Computed values

According to DFT-PBEsol, a 2D form of AuHO2 (-1.5% uniaxial strain along a shortest lattice vector) (remark: doubtful) has an ionization potential of 6.46 eV. According to HSE03, O2PbZn (space group P4mm) (on the lattice of SnZnO2) has a computed band gap of 2.07 eV. At the DFT-PBEsol level, Ba2O6SnTi (space group P4/mmm) (at 4 GPa) shows a volume of 13.0 Å³/atom. According to DFT-PBEsol, ZnSiN2 (space group R3m) (remark: without LO-TO splitting) has a highest zone-center phonon of 999 cm-1. According to DFT-PBEsol, CoNiV6 (space group Pm-3) (+2% uniaxial strain along [001]) has a density of states within about 0.2 eV of the Fermi level of 1.063 states/eV per atom, an energy relative to the unstrained cell of 5.081 meV/atom and a uniaxial stress, positive in tension of 6.812 GPa. At the DFT-PBEsol level, ordered In0.5Al0.5N (space group I-42d) (+2.4% biaxial strain in the (001) plane) (remark: without LO-TO splitting) shows a highest zone-center phonon of 676 cm-1. According to PW91, GaBAsSb (space group Immm) has a density of states within about 0.2 eV of the Fermi level of 0.444 states/eV per atom and a mean Fermi velocity of 9.136 10⁵ m/s. According to DFT-PBEsol, K3TaO8 (space group I-42m) (-0.75% biaxial strain in the (001) plane) has a computed smallest direct gap of 3.429 eV. According to DFT-PBE, Lu4AlNbO10 (space group Cc) (-3.6% biaxial strain in the (100) plane) has a volume of 13.8 Å³/atom. According to SevenNet-l3i5 (machine-learned potential), TaCo2Al (space group P4/mmm) (remark: doubtful: it relaxed to a cell whose proportions differ from the given one's by over 8%) has a shear modulus (Hill average) of 55.18 GPa, a Young's modulus (Hill average) of 151.4 GPa, an elastic constant C11 of 234.2 GPa, an elastic constant C12 of 155.8 GPa, an elastic constant C13 of 193.9 GPa and an elastic constant C33 of 243.0 GPa. At the DFT-HSE06 level, LaNO2Zr (space group I2_12_12_1) shows a computed band gap of 3.35 eV. As measured, LaNO2Zr (Pnma) has a band gap of 2.8 eV. At the DFT-r2SCAN level, GeC5 (space group P3m1) (on the lattice of SiC5) shows a mean distance to the nearest neighbour of 1.566 Å and a mean distance from the Ge site to its 4 nearest neighbours of 1.823 Å.